DFT results

We ran vdW-DF2 on Na2Ti6O13 (space group C2/m) and found that its lattice parameter a is 15.419 angstrom, its lattice parameter b is 3.776 angstrom, its c-axis length is 9.436 angstrom and its angle between the a and c axes is 98.83 °.
When Tl3AsSe3 (space group R3m) is calculated with HSE06+D3, the lattice parameter a is 9.728 angstrom and the c-axis length is 7.024 angstrom. Experiment gives it a = 9.8, c = 7.08 Å.
We ran r2SCAN+D3 on tetradymite-type Sb<sub>2</sub>Te<sub>2</sub>Se and found that its lattice parameter a is 4.196 angstrom and its c-axis length is 30.472 angstrom. As measured, it has a = 4.188, c = 29.937 Å (302 K, diffraction).
We ran DFT-LDA on Li<sub>3</sub>Al<sub>2</sub> (space group R-3m, No. 166) and found that its lattice parameter a is 4.372 angstrom and its c-axis length is 13.780 angstrom. Experiment gives it a = 4.508, c = 14.259 Å.
We ran revTPSS on β′-CuZn and found that its lattice parameter a is 2.901 angstrom. Experiment gives it a = 2.94 Å (β', B2, phase below 450 °C).
When fluorite-type SrCl2 (space group Fm-3m) is calculated with revPBE, the lattice parameter a is 7.147 angstrom. Measurements on it find a = 6.98 Å (C1 (fluorite or antifluorite type)).
When B2 HfCo (space group Pm-3m, No. 221) is calculated with HSEsol, the lattice parameter a is 3.171 angstrom. Experimentally, HfCo (Pm-3m) has a = 3.164 Å (diffraction).
When Heusler Mn2VGa (space group Fm-3m) is calculated with vdW-DF3-opt2, the lattice parameter a is 5.767 angstrom. In experiments on it, a = 6.095 Å (diffraction).
When cementite (iron carbide) (space group Pnma, No. 62) is calculated with revPBE, the lattice parameter a is 5.060 angstrom, the lattice parameter b is 6.760 angstrom and the c-axis length is 4.514 angstrom. In experiments on it, a = 5.085, b = 6.737, c = 4.514 Å (40 K, diffraction, on the paper's own axes).
We ran DFT-LDA on C15 CsBi<sub>2</sub> and found that its lattice parameter a is 9.511 angstrom. Experiment gives it a = 9.76 Å (C15 Cu2Mg type).
When orthorhombic La4310 (space group Cmce, No. 64) is calculated with optB88-vdW, the lattice parameter a is 5.412 angstrom, the lattice parameter b is 27.827 angstrom and the c-axis length is 5.504 angstrom. In the lab, it shows a = 5.413, b = 27.96, c = 5.462 Å (diffraction, on the paper's own axes).
We ran HSE06 hybrid DFT on LuNiC<sub>2</sub> (space group Amm2, No. 38) and found that its lattice parameter a is 3.470 angstrom, its lattice parameter b is 4.445 angstrom and its c-axis length is 5.949 angstrom. In the lab, it shows a = 3.451, b = 4.479, c = 5.986 Å (single crystal, 298 K, single-crystal XRD, on the paper's own axes).
When rubidium carbonate (space group P2<sub>1</sub>/c, No. 14) is calculated with r2SCAN+D3, the lattice parameter a is 5.847 angstrom, the lattice parameter b is 10.079 angstrom, the c-axis length is 7.191 angstrom and the angle between the a and c axes is 99.21 °.
We ran PBE0 on Na<sub>2</sub>ZnSn<sub>2</sub>S<sub>6</sub> (space group Fdd2, No. 43) and found that its lattice parameter a is 13.033 angstrom, its lattice parameter b is 23.853 angstrom and its c-axis length is 7.383 angstrom. As measured, it has a = 12.951, b = 23.58, c = 7.285 Å (293 K, diffraction, on the paper's own axes).
When Co2SiO4 (space group Pnma) is calculated with PBE+D3 (remark: D3 may have made this false), the lattice parameter a is 10.082 angstrom, the lattice parameter b is 5.955 angstrom and the c-axis length is 4.851 angstrom. When it is measured, a = 10.328, b = 6.019, c = 4.782 Å (diffraction, on the paper's own axes).
We ran r2SCAN-L on δ-cesium lead iodide (space group Pnma, No. 62) and found that its lattice parameter a is 10.603 angstrom, its lattice parameter b is 4.857 angstrom and its c-axis length is 17.954 angstrom. Experiment gives it a = 8.864, b = 12.484, c = 8.578 Å (295 K, diffraction, on the paper's own axes).
When C40 tantalum disilicide is calculated with revPBE, the lattice parameter a is 4.823 angstrom and the c-axis length is 6.618 angstrom. In the lab, TaSi2 (P6422) shows a = 4.773, c = 6.552 Å (CrSi2 type).
We ran DFT (PBE) on CsGdHgSe3 (space group Cmcm) and found that its lattice parameter a is 4.343 angstrom, its lattice parameter b is 16.359 angstrom and its c-axis length is 11.242 angstrom. Experimentally, it has a = 4.276, b = 15.877, c = 11.114 Å (153 K, diffraction, on the paper's own axes).
When Sr<sub>4</sub>V<sub>2</sub>O<sub>4</sub>(Se<sub>2</sub>O<sub>5</sub>)(SeO<sub>3</sub>)<sub>4</sub> (space group Fdd2, No. 43) is calculated with HSE06+D3, the lattice parameter a is 12.065 angstrom, the lattice parameter b is 24.966 angstrom and the c-axis length is 12.661 angstrom. As measured, it has a = 12.158, b = 25.161, c = 12.859 Å (296 K, diffraction, on the paper's own axes).
We ran rev-vdW-DF2 on alpha-diniobium carbide (space group Pnma, No. 62) and found that its lattice parameter a is 10.938 angstrom, its lattice parameter b is 3.088 angstrom and its c-axis length is 4.965 angstrom.
When Pb3Bi2S6 (space group Cmcm) is calculated with rev-vdW-DF2, the lattice parameter a is 4.102 angstrom, the lattice parameter b is 13.488 angstrom and the c-axis length is 20.735 angstrom. Experimentally, it has a = 4.09, b = 13.58, c = 20.51 Å (diffraction, on the paper's own axes).
When willemite (zinc silicate) is calculated with BLYP, the lattice parameter a is 14.232 angstrom and the c-axis length is 9.485 angstrom. Experimentally, Zn2SiO4 (R-3) has a = 13.96, c = 9.34 Å (willemite).
When dhcp La (space group P63/mmc) is calculated with PBE0, the lattice parameter a is 3.830 angstrom and the c-axis length is 12.306 angstrom. As measured, it has a = 3.77, c = 12.17 Å (hexagonal).
When B2 YRh (space group Pm-3m) is calculated with vdW-DF3-opt2, the lattice parameter a is 3.403 angstrom. Experiment gives it a = 3.407 Å (B2 (CsCl type), superlattice lines not detected).
When rutile nickel fluoride is calculated with revPBE+D3 (remark: D3 may have made this false), the lattice parameter a is 4.713 angstrom and the c-axis length is 3.108 angstrom. Measurements on it find a = 4.651, c = 3.084 Å (tetragonal).
We ran rev-vdW-DF2 on La3CuGeSe7 (space group P63) and found that its lattice parameter a is 10.704 angstrom and its c-axis length is 6.148 angstrom. When it is measured, a = 10.62 Å (hexagonal).
When Ni4B3 (space group Pnma) is calculated with r2SCAN meta-GGA, the lattice parameter a is 11.837 angstrom and the lattice parameter b is 2.982 angstrom. As measured, it has a = 11.954, b = 2.982, c = 6.568 Å (diffraction, on the paper's own axes).
We ran DFT (PBEsol) on EuTiO3 (space group Pm-3m) and found that its lattice parameter a is 3.877 angstrom. In experiments on it, a = 3.905 Å (cubic perovskite).
When potassium tetraborate (space group P-1, No. 2) is calculated with DFT (PBEsol), the lattice parameter a is 6.487 angstrom, the lattice parameter b is 9.640 angstrom, the c-axis length is 10.407 angstrom, the interaxial angle alpha is 89.35 °, the angle between the a and c axes is 77.41 ° and the interaxial angle gamma is 78.84 °.
When indium(I) bromide (space group Cmcm, No. 63) is calculated with RPBE (remark: it relaxed far from the starting structure), the lattice parameter a is 4.859 angstrom, the lattice parameter b is 17.141 angstrom and the c-axis length is 4.885 angstrom. In experiments on it, a = 4.46, b = 12.39, c = 4.73 Å (diffraction, on the paper's own axes).
When La3CuO2S3 (space group Pnma) is calculated with HSEsol, the lattice parameter a is 13.905 angstrom, the lattice parameter b is 3.900 angstrom and the c-axis length is 12.408 angstrom. In the lab, it shows a = 14.032, b = 3.934, c = 12.521 Å (diffraction, on the paper's own axes).
We ran BLYP on LiBa4Ga5Se12 (space group P-421c) and found that its lattice parameter a is 14.179 angstrom and its c-axis length is 6.713 angstrom. Experimentally, LiBa4Ga5Se12 (P-421c) has a = 13.591, c = 6.515 Å (93 K, diffraction).